Compound  Space group  Case  expt.  Theory  Remark  Result
orthorhombic ordered CaSe<sub>0.25</sub>Te<sub>0.75</sub>  Cmmm  point defect I<sub>Se</sub>, 1/4 substitution  -  HSE06  -  substitution energy 1.81 eV
SrPt2GaGe  P4/nmm  (100) surface, 6.5 Å film  -  TM  -  vacuum work function 3.66 eV
Ti2Fe2Rh2GaAl  P-4m2  neutral Ti-on-Fe antisite, 32-atom cell, from the pure elements  -  LDA  doubtful: it includes the strain energy of another functional's geometry  defect formation enthalpy ΔH<sub>f</sub> 1.11 eV
Cd6MgZnS8  Pm  -  -  r2SCAN  -  m<sub>e</sub>* 0.18 m₀
Ni3Sn4  R-3m  (10-11) surface, 10.5 Å film  bulk Ni3Sn4 (C2/m): band gap = 0 eV (metallic, no gap)  LDA  -  computed band gap 0.00 eV
K2HgSnSe4  I-42m  (100) surface, 12.0 Å film  bulk K2HgSnSe4 (tetragonal): band gap = 2.01 eV  vdW-DF-cx  -  computed band gap 1.71 eV
SrTiO3  Imma  -  SrTiO3 (cubic perovskite, Pm-3m): band gap = 3.25 eV  evGW@r2SCAN  -  computed largest spacing between adjacent energy levels near the Fermi level 4.152 eV; computed energy separation between the highest filled and lowest empty states 4.152 eV
Fe4Ru8MgInGa2  I4/mmm  -  -  r2SCAN  doubtful: it includes the strain energy of another functional's geometry  energy of mixing ΔE<sub>mix</sub> (reference states: Fe<sub>2</sub>Ru<sub>4</sub>InGa and Fe<sub>2</sub>Ru<sub>4</sub>MgGa, both in space group P4/mmm) 0.498 meV/atom
rhombohedral ZrS<sub>2</sub>  R-3m  ultrathin sheet, thickness 1 layer  -  HSE06+D3  -  m<sub>e</sub>* 0.49 m₀
tetragonal Y<sub>3</sub>Zn<sub>2</sub>Ga  P4/mmm  point defect Y<sub>Zn</sub><sup>×</sup>, calculated in a cell of 24 atoms  -  HSE12s  -  average DOS within approximately ±0.4 eV of the Fermi level 0.738 states/eV per atom
rhombohedral SrTl<sub>2</sub>O<sub>2</sub>  R-3m  point defect Hg<sub>Tl</sub>, 1/14 substitution  -  PET-OMat-S+D3(BJ) (machine-learned potential)  -  substitution energy 0.87 eV
trigonal TiTaW(11-20) surface  P3m1  11.3 Å thick layer  -  PBEsol  -  average DOS within approximately ±0.2 eV of the Fermi level 1.178 states/eV per atom
tetragonal ordered In<sub>0.5</sub>Ga<sub>0.5</sub>As  I-42d  -  -  PBEsol  -  E<sub>form</sub> -0.25 eV/atom
bixbyite-type V<sub>2</sub>O<sub>3</sub>  -  -  ordered moment = 0.4 μB (cubic bixbyite, for V, 4 K, neutron powder diffraction)  r2SCAN+rVV10  -  average DOS within approximately ±0.4 eV of the Fermi level 0.476 states/eV per atom; electron spin polarization in an energy window around E<sub>F</sub> 99.99 %; maximum local spin moment 1.771 μB
orthorhombic BeZnS<sub>2</sub>(010) surface  Pmc2<sub>1</sub>  6.3 Å thick layer  -  r2SCAN+D3(BJ)  doubtful: it includes the strain energy of another functional's geometry  γ<sub>surf</sub> 0.74 J/m2
trigonal Pt<sub>2</sub>Al<sub>3</sub>  P-3m1  point defect Zn<sub>Pt</sub>, doped with 8.33% zinc  -  HSE06  -  average DOS within approximately ±0.4 eV of the Fermi level 0.153 states/eV per atom
orthorhombic Ba<sub>3</sub>PtAs<sub>4</sub>  Immm  point defect V<sub>Ba</sub><sup>×</sup> (8-fold site), pure-element reservoirs, 40-atom supercell  -  PBEsol  doubtful: it relaxed to a cell whose proportions differ from the given one's by over 8%  defect formation enthalpy ΔH<sub>f</sub> 3.46 eV
tetragonal CaAuCuGe<sub>2</sub>(100) surface  I-4m2  6.3 Å thick layer  -  r2SCAN  -  average DOS within approximately ±0.2 eV of the Fermi level 0.355 states/eV per atom
tetragonal AgCu<sub>2</sub>I<sub>4</sub>  P-42m  point defect V<sub>I</sub><sup>×</sup>, pure-element reservoirs, 28-atom supercell  -  MACE-MPA-0 (machine-learned potential)  -  defect formation enthalpy ΔH<sub>f</sub> 0.91 eV
tetragonal ordered Cd<sub>0.8</sub>Zn<sub>0.2</sub>S<sub>0.8</sub>Te<sub>0.2</sub>(100) surface  I-4m2  8.3 Å thick layer  -  BEEF-vdW  -  VBM depth below vacuum 5.39 eV
trigonal TiTa<sub>3</sub>Nb<sub>2</sub>C<sub>3</sub>  P3m1  point defect Mo<sub>Ta</sub> (site 1 of 3), 1/12 substitution  -  r2SCAN  -  average DOS within approximately ±0.4 eV of the Fermi level 0.436 states/eV per atom
tetragonal La<sub>4</sub>AgAl  P4/mmm  point defect Ag<sub>La</sub><sup>×</sup> (next to 4 Ag, 1 Al and 9 La), calculated in a cell of 24 atoms  -  r2SCAN+D4  -  average DOS within approximately ±0.4 eV of the Fermi level 0.997 states/eV per atom
tetragonal RbO<sub>8</sub>  P4/mmm  point defect Li<sub>i</sub><sup>×</sup>, 36-atom host supercell, Rb-rich regime  -  HSE06+D3(BJ)  doubtful: it includes the strain energy of another functional's geometry  defect formation enthalpy ΔH<sub>f</sub> -1.84 eV
monoclinic Mg<sub>8</sub>YZn<sub>4</sub>  C2/m  point defect V<sub>Y</sub><sup>×</sup>, pure-element reservoirs, 52-atom supercell  -  r2SCAN-L  doubtful: it includes the strain energy of another functional's geometry  defect formation enthalpy ΔH<sub>f</sub> 2.17 eV